When PbGeSi6 (Cm) is calculated with DFT-r2SCAN, the volume per atom is 22.5 A^3/atom.
When hexagonal SrAu2Al3 (P6/mmm, No. 191) is calculated with HSE12, the DOS within ~0.4 eV of E_F is 0.260 states/eV per atom and the largest normal-mode wavenumber at the simulation cell's Brillouin-zone center is 361.1 cm^-1.
Experimentally, unstrained CeO2 (Fm-3m) has a volume of 13.20 Å³/atom (diffraction). We ran DFT-PBEsol on ceria (CeO2) (-4.5% biaxial strain parallel to (110)) and found that its volume per atom is 12.6 A^3/atom.
We ran MACE-MPA-0 (machine-learned potential) on In5AlAs2Sb4 (P3m1) and found that its volume per atom is 32.7 A^3/atom.
We ran DFT (LDA) on orthorhombic CsMgAgSe2 (Cmme, No. 67) (remark: doubtful) and found that its directionally averaged hole effective mass (harmonic mean) is 0.701 mₑ.
When orthorhombic calcium metasilicate (Imma, No. 74) is calculated with DFT-PBEsol (remark: without LO-TO splitting), the top zone-centre optical mode is 887 cm^-1.
We ran mBEEF on trigonal MgCd2Zn3S6 (P3m1, No. 156) and found that its formation energy from the elements is -0.94 eV per atom.
When rhombohedral MgHg3S3Se (R3m, No. 160) is calculated with PET-OMAD-S (machine-learned potential), the wavenumber of the lowest-lying optical phonon at the Brillouin zone centre (negative if imaginary) is 20.06 cm^-1.
When tetragonal MoWAl (I4mm, No. 107) is calculated with DFT (LDA), the volume per atom is 15.0 A^3/atom.
When TaHfC (P-1) is calculated with DFT-HSE06, the theoretical bandgap energy is 0.00 eV.
We ran SCAN on tetragonal Hf2MoPd (P4/mmm, No. 123) and found that its volume per atom is 17.6 A^3/atom.
When cubic PdAg3 (Pm-3m, No. 221) is calculated with HISS, the theoretical bandgap energy is 0.00 eV.